According to PBEsol, Ba5Zn6 (P-6m2) has a computed band gap Eg of 0.00 eV.
According to r2SCAN, the (1 0 0) facet of PdNiP (P4/nmm) (10.7 Å film) has a computed band gap Eg of 0.00 eV.
According to PBEsol, the (10-10) facet of La3In2Ge (P-3m1) (9.3 Å film) has a surface energy per unit area of 0.97 J m⁻².
According to PBEsol+DMFT, CaPdPtGe2 (P4/nmm) has a largest paramagnetic-state d-shell local moment at long times of 0.025 μB, a maximum equal-time d-shell moment of 0.712 μB and a quasiparticle mass renormalisation of 1.006.
According to r2SCAN, Pd_Cu (site 2 of 2) in SrCu (P63/mmc) (1 in 16) has an electronic density of states near the Fermi level (within about 0.4 eV) of 0.551 states/eV per atom.
According to HSE06, the (10-10) facet of Sc2Hf3N4 (P-3m1) (11.0 Å film) has a computed band gap Eg of 0.00 eV.
According to HISS, the (0 0 1) facet of CmAs (Fm-3m) (8.7 Å film) has a vacuum work function of 3.85 eV.
At the r2SCAN+rVV10 level, the (1 0 0) facet of Sr2MnO3F (P4/nmm) (9.5 Å film) (remark: not the ground state) shows a vacuum work function of 2.73 eV.
According to HSEsol, Mg4Sn3 (Immm) has an electronic density of states near the Fermi level (within about 0.2 eV) of 0.345 states/eV per atom.
At the PBEsol level, Cs2Ga3 (I4/mmm) shows a single-crystal elastic constant C44 of 16.91 GPa, a Hill-averaged Poisson ratio of 0.188, a longitudinal wave velocity of the polycrystalline aggregate of 2.845 km s⁻¹, a polycrystalline transverse sound velocity of 1.764 km s⁻¹ and a θD from elastic constants of 185.0 K.
According to SG4, a sheet of Pb2GeBr6 (P-31m) (1 layer) has a computed lowest direct band-gap energy E_dir of 2.508 eV.
At the CHGNet 0.3.0 (machine-learned potential) level, Sr2CoReO6 (P21/c) (remark: not the ground state) shows a cell volume per atom of 12.7 Å³ per atom. In experiments on Sr2CoReO6 (I4/m), the volume is 12.30 Å³/atom (diffraction).